Simulation summary

HSE03+SOC run on La2C (space group P-3m1) finished: calculated band-gap energy = 0.00 eV
DFT (r2SCAN) run on Y6BiO12 (space group R-3), (11-20) plane strained biaxially by -4.5% finished: calculated band-gap energy = 0.00 eV
optB86b-vdW run on V5Ir (space group Cmmm) finished: calculated band-gap energy = 0.00 eV
GW (G0W0@HSE06) run on Zn4SeTe3 (space group P3m1) finished: calculated band-gap energy = 1.99 eV
revPBE0 run on Ba3Au2Hg2As4 (space group P-3m1) finished: calculated band-gap energy = 0.81 eV
LDA (VWN) run on TiCo4Ga (space group F-43m) finished: calculated band-gap energy = 0.00 eV
optB86b-vdW run on antimony sulfide (space group P2_1/c) finished: calculated band-gap energy = 1.51 eV; vs experiment: Sb2S3 (orthorhombic): band gap = 1.7 eV (0 K, approximate)
GW (G0W0@r²SCAN) run on BeHgMg2S4 (space group R3m) finished: calculated band-gap energy = 2.53 eV
vdW-DF3-opt2 run on magnesium acetylide (space group P6/mmm), constrained to the MgB2 lattice finished: calculated band-gap energy = 0.00 eV
hybrid DFT (HSE06) run on TiIrGe (space group P-6m2), uniaxial [0001] strain of -0.75% finished: calculated band-gap energy = 0.00 eV; vs experiment: unstrained TiIrGe (Pnma): band gap = 0 eV (a metal, no gap)
PBEsol+DMFT run on FeZnAl (space group Fmm2) finished: calculated band-gap energy = 0.00 eV
r²SCAN+D3(BJ) run on In2Ga2STe2Se (space group Pm) finished: calculated band-gap energy = 0.80 eV